Simulation summary

PBE run on β-FeB (#62), FM state finished: magnetic moment per atom = 0.59 μB per atom [experiment: FeB (Pnma): saturation moment per atom 0.56 μB (extrapolated to 0 K)]
PBEsol run on MnFeCo6Si8 (#146) finished: magnetic moment per atom = 0.12 μB per atom
PBE run on Nb5FeRh10C4 (#83) finished: magnetic moment per atom = 0.17 μB per atom
PBEsol run on FeCo3 (#25), +1% biaxial strain in (001), no Poisson relaxation finished: magnetic moment per atom = 1.78 μB per atom
PBE run on VMn2P12 (#15) finished: magnetic moment per atom = 0.07 μB per atom
r2SCAN run on Ca3TiCAs2 (#187), at 4 GPa (remark: not the ground state) finished: magnetic moment per atom = 0.18 μB per atom
PBEsol run on Ba2TaRuO6 (#123), ε = -3% along [100], all other strain components zero finished: magnetic moment per atom = 0.04 μB per atom
PBE run on Mn5Fe5Si2C2 (#63) finished: magnetic moment per atom = 1.05 μB per atom
PBE run on MnAl2B6 (#166) finished: magnetic moment per atom = 0.11 μB per atom
rev-vdW-DF2 run on MnVN2Br2 (P-6m2), +1.5% biaxial strain in the (0001) plane finished: magnetic moment per atom = 0.88 μB per atom
LDA run on LaFeO3 (#221), at 3 GPa finished: magnetic moment per atom = 0.59 μB per atom [experiment: LaFeO3 (orthorhombic perovskite, Pnma) at ambient pressure: saturation moment per atom 0.0088 μB (single crystal, in a saturating field, weak ferromagnetic moment of canted antiferromagnet)]
revTPSS run on Pd2CoNi (#156) finished: magnetic moment per atom = 0.81 μB per atom
PBE+U run on MnCoOS (#8) finished: magnetic moment per atom = 0.00 μB per atom
PBEsol run on FeCl2 (#12), under biaxial strain of -1.5% in the (001) plane (remark: not the ground state) finished: magnetic moment per atom = 0.00 μB per atom [experiment: unstrained FeCl2 (R-3m): saturation moment per atom 1.467 μB (single crystal, in a saturating field, 4.2 K, saturation magnetisation above the metamagnetic transition)]
PBEsol run on RhCo2Ni (Pmm2), +2.4% uniaxial strain along [010], other dimensions held finished: magnetic moment per atom = 1.22 μB per atom
PBE+U run on Mn2SeO4 (#70) finished: magnetic moment per atom = 0.00 μB per atom
r2SCAN run on Co3PdMn2 (#156) finished: magnetic moment per atom = 1.61 μB per atom
PBE run on NaCl-type HoBi, +4.5% [110]/[001] shear strain finished: magnetic moment per atom = 1.87 μB per atom
PBE+U run on LiMnVF6 (#150) finished: magnetic moment per atom = 0.33 μB per atom
r2SCAN run on CoPd (#166), at 6 GPa finished: magnetic moment per atom = 1.10 μB per atom [experiment: CoPd (Fm-3m) at ambient pressure: saturation moment per atom 1.16 μB (extrapolated to 0 K and infinite field, magnetic induction)]
RPBE run on MnPtPdNi (#47) finished: magnetic moment per atom = 1.17 μB per atom
LDA run on VFe (Pm-3m) finished: magnetic moment per atom = 0.33 μB per atom [experiment: net moment 0.41 μB/atom (roughly)]
PBEsol run on HfVTi2O8 (#65), uniaxially strained by +1.6% along [100] finished: magnetic moment per atom = 0.08 μB per atom
PBE run on CrNiAs2Se6 (#5) finished: magnetic moment per atom = 0.20 μB per atom
PBE run on ZrCr3N4 (#65) finished: magnetic moment per atom = 1.03 μB per atom
LDA run on Fe2PtNi (#65), uniaxially strained by -1% along [001] finished: magnetic moment per atom = 1.57 μB per atom
LAK run on MoFeIn (#107) finished: magnetic moment per atom = 0.65 μB per atom
PBEsol run on NbCoCu (Imma), +2.4% uniaxial strain along [001] (remark: doubtful) finished: magnetic moment per atom = 0.03 μB per atom
PBE run on KCo4In2 (#140) finished: magnetic moment per atom = 0.74 μB per atom
PBE+U run on NiSb2O4 (P42/mbc) finished: magnetic moment per atom = 0.00 μB per atom
PBEsol run on NiCr2S4 (#227) (remark: doubtful) finished: magnetic moment per atom = 0.60 μB per atom
PBEsol run on Cu2CoSnS4 (#42), uniaxially strained by +3% along [010] finished: magnetic moment per atom = 0.00 μB per atom